Q: What does OFR2 give for the neutral point defect Tiᵢ in In1 N2 Ti4 Zn1 (P-6m2) (32-atom supercell, referenced to the pure elements) (remark: doubtful: it includes the strain energy of another functional's geometry)?
A: The formation energy is 0.7 eV.

Q: What does DFT (r2SCAN) give for the point defect Au(Ag) in Ag1 Ga2 In1 (P4/mmm) (1 of 8 replaced)?
A: The electronic density of states near the Fermi level (within about 0.4 eV) is 0.344 states/eV per atom.

Q: What does r²SCAN+rVV10 give for the point defect Ga(Pb) in Ba1 Hf2 O6 Pb1 (Amm2) (1 of 4 replaced)?
A: The theoretical ε(lowest unoccupied) − ε(highest occupied) is 1.425 eV.

Q: What does DFT (r2SCAN) give for the (010) surface of Cd4HgTe5 (Cm) (9.2 Å film)?
A: The theoretical VBM–CBM gap is 1.6 eV.
As measured, bulk Cd4HgTe5 (alloy, F-43m) has a band gap of 1.05 eV (300 K, optical transmission).

Q: What does DFT (r2SCAN) give for the (110) face of thortveitite-type manganese pyroarsenate (15.7 Å thin film) (remark: not the ground state)?
A: The E_vac − E_VBM is 5.6 eV.

Q: What does DFT (r2SCAN) give for Al2 Ge2 Yb1 (P-3m1) (remark: doubtful)?
A: The electronic density of states near the Fermi level (within about 0.4 eV) is 2.664 states/eV per atom.

Task: estimate the r²SCAN+SOC result for the neutral point defect Vac(Ba) in Ba1 Bi1 La1 Ni1 O6 (Cm) (40-atom supercell, referenced to the pure elements).
Answer: formation energy 7.5 eV

Task: estimate the TM result for Mo substituting for Zr in ZrIrGa2 (Cmcm) (1 in 8).
Answer: electronic density of states near the Fermi level (within about 0.4 eV) 0.395 states/eV per atom

Task: estimate the hybrid DFT (HSE06) result for the (001) surface of Y2FeC2 (C2/m) (5.6 Å film) (remark: doubtful).
Answer: workfunction 2.4 eV

Task: estimate the hybrid DFT (HSE06) result for Br substituting for Cl in SrO6Cl2 (Fdd2) (1 in 8).
Answer: theoretical largest gap near E_F 6.316 eV and theoretical ε(lowest unoccupied) − ε(highest occupied) 6.316 eV

Q: What does HLE17 give for C2 Hf4 N3 Nb1 (C2/m)?
A: The electronic density of states near the Fermi level (within about 0.4 eV) is 0.310 states/eV per atom.

Q: What does DFT (r2SCAN) give for the (10-11) face of Be2 Zr1 (P6/mmm) (9.2 Å thin film) (remark: doubtful: the cells may differ in a second way, such as a distortion that only some of them made, so their differences needn't come from the stated change)?
A: The workfunction is 3.6 eV.

Task: estimate the DFT (r2SCAN) result for Sc substituting for Pt in PtCu3 (Pm-3m) (1 in 8).
Answer: electronic density of states near the Fermi level (within about 0.4 eV) 0.373 states/eV per atom

Task: estimate the MACE-MPA-0 (machine-learned potential) result for Ba4 S7 Se1 Si2 (P1).
Answer: formation energy -1.6 eV atom⁻¹

Q: What does hybrid DFT (HSE06) give for the (001) face of Rh8 Sn1 (I4/mmm) (7.7 Å thin film) (remark: doubtful: the k-mesh, or the interpolation on it, may be too coarse)?
A: The electronic density of states near the Fermi level (within about 0.2 eV) is 0.874 states/eV per atom.

Q: What does DFT (PBEsol) give for As1 Cd2 Sb3 Si2 (C2)?
A: The formation energy is 0.1 eV atom⁻¹.